Simulation summary

## CaC4O4 (calcium squarate) (space group No. 141), -0.8% uniaxial strain along [100]
CHGNet 0.3.0 (machine-learned potential) results
volume: 14 Å³ per atom

## low-temperature monoclinic barium bismuth oxide (space group No. 14)
PBEsol results
remark: doubtful: the gap is so narrow that the bands may be crossed or inverted
calculated smallest direct gap: 0.915 eV

## ordered Hg0.2Cd0.8S (space group No. 82)
optB88-vdW results
formation energy: -0.8 eV per atom

## ordered Si0.5Ge0.375Sn0.125 (space group No. 38), at 4 GPa
HSE06 results
calculated smallest direct gap: 0.678 eV

## delafossite silver indium oxide
ωB97X results
calculated band gap: 6.5 eV
measured: optical gap 2.1 eV (from a Tauc plot, at an unstated temperature, by diffuse reflectance, on a powder)

## C10H4N2S2 (space group P21/c)
HSE06+D3(BJ) results
volume: 12 Å³ per atom
measured: volume 12.86 Å³/atom (293 K, diffraction)

## NbAs (niobium monoarsenide) (space group No. 109), +3.38% shear strain between [001] and [110]
PET-OMat-S+D3(BJ) (machine-learned potential) results
energy relative to the unstrained cell: 6.339 meV/atom
shear stress: 3.409 GPa

## Cs1 I3 Ti1 (space group No. 194), +1% biaxial strain in the (10-10) plane
PBEsol results
lattice constant c: 6.353 Å
density: 5.036 g/cm³
mean distance to the nearest neighbour: 3.060 Å
shortest distance from Cs to its first shell of neighbours: 3.956 Å
longest distance from Cs to its first shell of neighbours: 4.139 Å
strain normal to the (10-10) plane: -0.799 %

## ordered Ga0.5Al0.5N (space group No. 8), +0.75% biaxial strain in the (100) plane
r2SCAN results
volume: 11 Å³ per atom

## Ba1 Ca1 O8 Y4 (space group No. 216)
r2SCAN results
hole mass (harmonic mean over directions): 1.810 m_e
shear modulus (Hill average): 39.57 GPa
Young's modulus (Hill average): 106.5 GPa
elastic constant C11: 151.1 GPa
elastic constant C12: 97.36 GPa

## Fe4Co3Mn (space group Pmmm)
PBEsol results
remark: doubtful
net magnetic moment: 0.7 μB per atom

## Co1 Fe6 Ni1 (space group No. 187)
MACE-MPA-0 (machine-learned potential) results
volume: 12 Å³ per atom